{"compound": "rhombohedral RuNi₃Cu₃Al", "space_group": "#160", "method": "r2SCAN meta-GGA", "theoretical density [g/cc]": 8.842, "average nearest-neighbour interatomic distance [Å]": 2.430, "lattice parameter a [Å]": 4.042, "c [Å]": 19.70, "avg. NN distance at the Ru site (14 neighbors) [Å]": 2.633}
{"compound": "rhombohedral AlAgF₆", "space_group": "#148", "system": "uniaxially strained by -3% along [0001], zero transverse strain", "method": "r2SCAN meta-GGA", "remark": "doubtful: the average over energy may be far from the value at the Fermi level itself, and can even change the other way", "density of electronic states g(E) within roughly 0.2 eV on either side of the Fermi level [states/eV per atom]": 1.332}
{"compound": "TaMo2Si3C6", "space_group": "P3m1", "method": "HSE06 hybrid DFT", "density of electronic states g(E) within roughly 0.4 eV on either side of the Fermi level [states/eV per atom]": 0.269}
{"compound": "tetragonal TiCo₂Sn", "space_group": "#123", "system": "biaxial ε∥ = -1%, (001) plane", "method": "HSE06 hybrid DFT", "remark": "doubtful", "net magnetization [Bohr magnetons per atom]": 0.5, "measured": "unstrained TiCo2Sn (Fm-3m): saturation moment per atom 0.49 μB"}
{"compound": "Pd2AlSn", "space_group": "P21/c", "method": "HSE06 hybrid DFT", "volume per atom [Å3/atom]": 17}
{"compound": "monoclinic CsTaAs₂O₈", "space_group": "#12", "system": "biaxial ε∥ = +1%, (010) plane", "method": "HSE06+BSE", "binding energy Eb of the lowest-energy direct exciton [eV]": 1.216, "first bright exciton energy EX [eV]": 3.990, "real part of the complex refractive index at 589 nm with excitonic effects": 1.830}
{"compound": "tetragonal TaNbAu₆Zn₄", "space_group": "#123", "system": "at p = 5 GPa", "method": "r2SCAN meta-GGA", "volume per atom [Å3/atom]": 16}
{"compound": "Mo2TiCrN4", "space_group": "Imma", "method": "HSE06 hybrid DFT", "remark": "doubtful", "calculated band gap [eV]": 0.0}
{"compound": "POF", "space_group": "P21", "system": "+1.2% uniaxial strain along [001]", "method": "HSE06+D3", "calculated band gap [eV]": 5.4}
{"compound": "NbNi4", "space_group": "R-3m", "method": "PET-OMat-S (machine-learned potential)", "shear modulus (VRH average) [GPa]": 51.69, "isotropic Young's modulus in the Voigt–Reuss–Hill (VRH) scheme [GPa]": 141.3, "elastic constant C11 [GPa]": 244.4, "elastic constant C12 [GPa]": 155.7, "elastic constant C13 [GPa]": 113.8, "elastic constant C33 [GPa]": 335.1}
{"compound": "hexagonal Yb₃InN₂", "space_group": "#194", "method": "PET-OMat-S (machine-learned potential)", "remark": "doubtful: it relaxed to a cell whose proportions differ from the given one's by over 8%", "B0 [GPa]": 104}
{"compound": "ZrO2", "space_group": "P42/nmc", "system": "+2.25% shear strain between [001] and [110]", "method": "GLLB-SC", "conduction-band effective mass [m_0]": 1.04}